crystal, space group, case, functional, remark, result, lab value
Ag7Cu, C2/m, -, WC, -, density of states within about 0.2 eV of the Fermi level 0.257 states/eV per atom, -
AgRh7, Fm-3m, (001) in-plane biaxial strain of -2.4%, DFT-HSE06, -, "density of states within about 0.2 eV of the Fermi level 0.861 states/eV per atom; energy relative to the unstrained cell 18.98 meV/atom; mean in-plane stress, positive in tension -9.728 GPa", -
La2Pd3CuAl4, P-4m2, -, DFT-PBEsol, doubtful, density of states within about 0.2 eV of the Fermi level 0.710 states/eV per atom, -
Mg2LaWO6, R3, -, DFT-r2SCAN, -, density of states within about 0.2 eV of the Fermi level 0.510 states/eV per atom, -
IrPt2Si3Ti3, P3m1, -, rMS-RPBEl, "doubtful: the average over energy may be far from the value at the Fermi level itself, and can even change the other way", density of states within about 0.2 eV of the Fermi level 0.487 states/eV per atom, -
Au2ScSn2Y, P3m1, -, MS-PBEl, "doubtful: the average over energy may be far from the value at the Fermi level itself, and can even change the other way", density of states within about 0.2 eV of the Fermi level 0.211 states/eV per atom, -
SnGePb6, Pmm2, -, DFT (LDA), -, density of states within about 0.2 eV of the Fermi level 0.279 states/eV per atom, -
AlMn6Ni, Pm-3, -, DFT-r2SCAN, -, density of states within about 0.2 eV of the Fermi level 0.604 states/eV per atom; spin polarisation near the Fermi level -41.96 %; largest spin moment on one atom 3.688 μB, -
NbSiV2, Ama2, "under biaxial strain of +1% in the (100) plane, other dimensions fixed", DFT (LDA), -, density of states within about 0.2 eV of the Fermi level 1.455 states/eV per atom, -
CoNiAl2, Fm-3m, -, GAM, -, density of states within about 0.2 eV of the Fermi level 0.536 states/eV per atom; spin polarisation near the Fermi level -22.17 %; shear modulus (Hill average) 97.51 GPa; Young's modulus (Hill average) 240.7 GPa; elastic constant C11 221.7 GPa; elastic constant C12 115.6 GPa, -
TiPt4Cu, F-43m, -, WC, -, density of states within about 0.2 eV of the Fermi level 0.564 states/eV per atom, -
AgCu2In5, Cm, "-2.4% biaxial strain in the (001) plane, other dimensions held", HSE12, "doubtful: the k-mesh, or the interpolation on it, may be too coarse", density of states within about 0.2 eV of the Fermi level 0.257 states/eV per atom, -
Si6TaV2, C222, at a pressure of 7.5 GPa, DFT-r2SCAN, -, density of states within about 0.2 eV of the Fermi level 0.438 states/eV per atom, -
ordered MoTa0.5Nb0.5As3, Cm, at a pressure of 12 GPa, r²SCAN+D3(BJ)+SOC, -, density of states within about 0.2 eV of the Fermi level 0.373 states/eV per atom, -
CoGePtSi, Pm, using the PtPdGeSi cell parameters, BLYP, -, density of states within about 0.2 eV of the Fermi level 0.548 states/eV per atom, -
ordered LaP0.25Sb0.25As0.5, Cmmm, (001) in-plane biaxial strain of -1.5%, DFT-r2SCAN, -, "density of states within about 0.2 eV of the Fermi level 0.058 states/eV per atom; energy relative to the unstrained cell 5.879 meV/atom; mean in-plane stress, positive in tension -2.055 GPa", -
AgInSr6, I4/mmm, "uniaxial ε_[110] = +1.5%, ε⊥ = 0", AM05, -, density of states within about 0.2 eV of the Fermi level 0.942 states/eV per atom, -
AlIn2PdRh2Zr3, Amm2, -, rev-vdW-DF2, -, density of states within about 0.2 eV of the Fermi level 0.529 states/eV per atom, -
TiNi2Si6, Immm, +2% biaxial strain in the (010) plane, WC, -, density of states within about 0.2 eV of the Fermi level 0.479 states/eV per atom, -
AuNiSi2Zr, I-4m2, -, AM05, -, density of states within about 0.2 eV of the Fermi level 0.357 states/eV per atom, -
LaMnO3, P4/mbm, -, r²SCAN+rVV10, -, density of states within about 0.2 eV of the Fermi level 0.121 states/eV per atom; spin polarisation near the Fermi level 99.99 %; largest spin moment on one atom 3.535 μB, "LaMnO3 (orthorhombic perovskite, Pnma): ordered moment 3.87 μB (powder, for Mn, earlier experiment)"
FeIr4La2Pb3, P-4m2, -, DFT-HSE06, -, density of states within about 0.2 eV of the Fermi level 0.516 states/eV per atom; spin polarisation near the Fermi level -24.89 %; largest spin moment on one atom 3.460 μB, -
NV3, P-6m2, using the Mn3N cell parameters, HLE17, -, density of states within about 0.2 eV of the Fermi level 1.247 states/eV per atom; mean Fermi velocity 1.936 10⁵ m/s, -
MgLaNi2Al2, P-3m1, on the lattice of MgLaNi2Ga2, DFT-r2SCAN, -, density of states within about 0.2 eV of the Fermi level 0.596 states/eV per atom, -